First-principles data

tetragonal Ga2MoO6 in #136 was studied in r2SCAN+U+rVV10, where its cell volume per atom equals 10.2 Å^3/atom.

Within r2SCAN+rVV10, tetragonal Ta9O21(PO4) in #82 is found to have a cell volume per atom of 13.3 Å^3/atom.

rhombohedral SbSiTe3 in #148 was studied in r2SCAN+D4, where its cell volume per atom equals 32.8 Å^3/atom.

orthorhombic Hf3InN in #63 was studied in DFT (r2SCAN), where its cell volume per atom equals 17.7 Å^3/atom.

trigonal Pd3Au2Bi in #164 was studied in DFT (r2SCAN), where its cell volume per atom equals 17.5 Å^3/atom.

Experimentally, WNi4 (I4/m) has a volume of 11.67 Å³/atom (diffraction). D1a WNi4 was studied in DFT (r2SCAN), where its cell volume per atom equals 11.3 Å^3/atom.

cubic ThAg2Cd in #225 was studied in revTPSS, where its cell volume per atom equals 21.9 Å^3/atom.

monoclinic BaAs2P in #12 was studied in DFT (r2SCAN), where its cell volume per atom equals 27.2 Å^3/atom.

Within r2SCAN+rVV10, BaSr3Zr4O12 in I4mm is found to have a cell volume per atom of 14.2 Å^3/atom.

As measured, CuNbO3F (P-1) has a volume of 12.44 Å³/atom (diffraction). triclinic CuNbO3F in #2 was studied in r2SCAN+rVV10, where its cell volume per atom equals 12.2 Å^3/atom.

When LiBeAs (P4/nmm) is measured, the volume is 14.57 Å³/atom (diffraction). Within DFT (r2SCAN), LiBeAs in P4/nmm is found to have a cell volume per atom of 14.5 Å^3/atom.

cubic Ca6HfO8 in #225 was studied in DFT (r2SCAN), where its cell volume per atom equals 14.4 Å^3/atom.

Measurements on NaCuSe (P4/nmm) find a volume of 19.11 Å³/atom (diffraction). Within r2SCAN+rVV10, tetragonal NaCuSe in #129 is found to have a cell volume per atom of 18.3 Å^3/atom.

HfTi3Si2 in Fmm2 was studied in DFT (r2SCAN), where its cell volume per atom equals 16.3 Å^3/atom.

Pd4SiAs in Pnma was studied in DFT (r2SCAN), where its cell volume per atom equals 14.9 Å^3/atom.

Within r2SCAN+rVV10, tetragonal Ti3Te2 in #139 is found to have a cell volume per atom of 22.1 Å^3/atom.